PBE predicts that Li2YbIn in Fm-3m has a D_calc of 5.83 g/cm^3, a ΔE vs. competing phases of 22 meV/atom, a cohesive energy per atom of 2.06 eV/atom and a density of states at the Fermi energy of 1.25 per eV per atom.

r2SCAN+rVV10, for the best-conducting or the mean polarisation gives SrAs2 in I4/mmm (remark: above a zero of ε1 at 5.82 eV that is too damped to count) a first plasmon energy E_p (best-conducting or mean polarisation) of 13.80 eV.

r2SCAN predicts that CsLiZrTe3 in Cmcm has an ion-clamped dielectric constant of 9.28, a lowest optical phonon frequency of 11 cm^-1, a wavenumber of the highest vibrational mode at the Brillouin zone center with TO–LO splitting of 381 cm^-1, a maximum principal refractive index n_max of 3.51 and a largest principal component of the Born dynamical charge on zirconium of 9.24 e.

phonons alone in r2SCAN, at 300 K gives KIr2B2 in I4/mmm an electron λ_mfp (300 K, r2SCAN) of 9.2 nm.

r2SCAN predicts that VH2BO5 in Cc has a net spin moment of 0.0 μB/atom.

r2SCAN gives B2 YIr in Pm-3m an average volume per atom of 20 Å³ per atom. In the lab, it shows a volume of 19.65 Å³/atom (diffraction).

r2SCAN gives Mg3Pd2AuH3 in P2/m an average volume per atom of 12 Å³ per atom.

HSE06 predicts that cubic Hf3N4 in I-43d has an average volume per atom of 11 Å³ per atom. Measurements on it find a volume of 10.75 Å³/atom (diffraction).

the Bethe-Salpeter equation (on r2SCAN's bands) gives NH4SiH2Cl in P-1 a Bethe-Salpeter binding energy E_b of the first singlet exciton of 1.064 eV, an E(first bright exciton) − E(S_1) of 0.000 meV, a splitting between the lowest singlet and the first non-dark singlet of 0.000 meV, a total oscillator strength of the lowest bright exciton of 4.24 per nm³, an oscillator strength f of the lowest-energy bright exciton, maximized over light polarization of 12.7 per nm³ and an E(S_1) − E(T_1) of 296.0 meV.

r2SCAN predicts that ScZr2Ga2 in P4/mbm has a Fermi velocity v_F of 2.39 10⁵ m/s.

r2SCAN gives TaWSi in P-62m a D_calc of 14.25 g/cm^3, a cohesive energy per atom of 7.31 eV/atom and a density of states at the Fermi energy of 0.284 per eV per atom.

r2SCAN predicts that B1 yttrium mononitride has a conduction-band effective mass of 0.22 m₀.